First-principles data

orthorhombic Ge1 Ni1 Si1 in No. 31 / r²SCAN / atomic volume 14.4 Å^3/atom
chalcopyrite silver gallium telluride, -3% biaxial strain in the (110) plane / PET-OMat-S (machine-learned potential) / atomic volume 30.7 Å^3/atom; vs measured: unstrained AgGaTe2 (I-42d): volume 29.51 Å³/atom (diffraction)
rhombohedral Au1 P1 Sr2 in No. 166 / PET-MAD-S 1.6 (machine-learned potential) / atomic volume 31.5 Å^3/atom
NbWO4 in Pm / DFT-LDA / atomic volume 11.4 Å^3/atom